Computed values

| Formula | Space group | Case | Functional | Calculated band gap [eV] | measured |
|---|---|---|---|---|---|
| RuAl₂ | No. 139 | - | DFT-r2SCAN | 0.00 | RuAl2 (Fddd): band gap 0.3 eV (polycrystal, 95% dense, Arrhenius fit of resistivity above 500 K) |
| (110) zincblende ZnS surface | No. 216 | 7.7 Å film | HSE06@PBE | 3.64 | bulk ZnS (F-43m): band gap 3.7 eV (295 K, optical transmission) |